1. ordered TiMoSe3.5Te0.5 in #6: r2SCAN-L density of states within about 0.4 eV of the Fermi level 0.609 states/eV per atom
2. MgYAlGe2 in P3m1, As substituting for Ge (next to 1 Al, 3 Mg and 3 Y), 1 in 12: r2SCAN+rVV10 (remark: doubtful) density of states within about 0.4 eV of the Fermi level 0.153 states/eV per atom
3. ordered In0.75Ga0.25P0.25Sb0.75 in #160, point defect Si_{P}, 1 in 4: hybrid DFT (HSE06) density of states within about 0.4 eV of the Fermi level 0.143 states/eV per atom
4. Ca3In12Sn in #123, point defect Tl_{In} (site 1 of 5), 1 in 24: hybrid DFT (HSE06) density of states within about 0.4 eV of the Fermi level 0.423 states/eV per atom
5. Ni4Ti3 in #148, point defect Si_{Ti}, 1 in 12: DFT (r2SCAN) density of states within about 0.4 eV of the Fermi level 0.742 states/eV per atom
6. Al3Pt2 in #164: HISS density of states within about 0.4 eV of the Fermi level 0.153 states/eV per atom
7. CHf4N in #109: BEEF-vdW density of states within about 0.4 eV of the Fermi level 0.484 states/eV per atom
8. Cl2Cu4La5O4P4 in #139, neutral point defect Cl_{Cu}, 38-atom cell: DFT (r2SCAN) (remark: doubtful: the cell, or its vacuum, may be too small for this result) density of states within about 0.4 eV of the Fermi level 0.165 states/eV per atom
9. Ge6Mn6Zr in #191: hybrid DFT (HSE06) (remark: doubtful: the cell isn't fully relaxed) density of states within about 0.4 eV of the Fermi level 0.415 states/eV per atom, spin polarisation near the Fermi level -36.02 %, largest spin moment on one atom 3.761 μB; vs experiment: ordered moment = 2.15 μB (for Mn, 2 K, neutron powder diffraction)
10. hexagonal zirconium(II) oxide, point defect Re_{Zr} (3-fold site), 1 in 18: HSEsol density of states within about 0.4 eV of the Fermi level 0.180 states/eV per atom
11. Au4MgSc2Sr in #166, point defect Hf_{Sc}, 1 in 8: DFT (r2SCAN) density of states within about 0.4 eV of the Fermi level 0.579 states/eV per atom
12. phi-AgIn2 in #140, point defect Bi_{Ag}, 1 in 8: DFT (PBEsol) density of states within about 0.4 eV of the Fermi level 0.387 states/eV per atom
13. Sc5Si3 in #193: SOGGA density of states within about 0.4 eV of the Fermi level 0.702 states/eV per atom
14. Ag2MgSe4Te in #74: MS-PBEl density of states within about 0.4 eV of the Fermi level 0.291 states/eV per atom
15. Ga2PdRhSc4 in #166, neutral point defect Ga_{Sc} (next to 4 Ga, 1 Pd and 3 Rh), 32-atom cell: DFT (PBEsol) density of states within about 0.4 eV of the Fermi level 0.637 states/eV per atom
16. AsAuTe4 in #12: DFT (r2SCAN) density of states within about 0.4 eV of the Fermi level 0.506 states/eV per atom
17. HfSe6TiV, neutral point defect Va_{Se} (next to 1 Hf and 2 Ti) in a sheet, 27-atom cell: DFT (r2SCAN) density of states within about 0.4 eV of the Fermi level 0.255 states/eV per atom, spin polarisation near the Fermi level 77.72 %, net spin moment of the cell 5 μB, largest spin moment on one atom 1.663 μB
18. Al3Sb3Ti10 in #189, point defect Cd_{Sb}, 1 in 6: SCAN+rVV10 density of states within about 0.4 eV of the Fermi level 0.821 states/eV per atom
19. ordered Sn0.5Ge0.4Si0.1 in #8, neutral point defect v_{Sn} (site 1 of 5), 30-atom cell: DFT (PBEsol) density of states within about 0.4 eV of the Fermi level 0.260 states/eV per atom
20. Al2C3Ti4V in #166, point defect Cl_{C} (next to 3 Ti and 3 V), 1 in 12: DFT (PBEsol) density of states within about 0.4 eV of the Fermi level 0.444 states/eV per atom
21. NPtRhSr2 in #123, point defect C_{N}, 1 in 6: hybrid DFT (HSE06) density of states within about 0.4 eV of the Fermi level 0.264 states/eV per atom
22. CuHf2Pd in #123, point defect Zr_{Hf}, 1 in 16: DFT (r2SCAN) density of states within about 0.4 eV of the Fermi level 0.866 states/eV per atom
23. L11 PtCu in R-3m, Sn substituting for Pt, 6.25% Sn: MS-B86bl density of states within about 0.4 eV of the Fermi level 0.505 states/eV per atom
24. AlPt3 in #140, point defect Mg_{Al}, 1 in 8: DFT (r2SCAN) density of states within about 0.4 eV of the Fermi level 0.530 states/eV per atom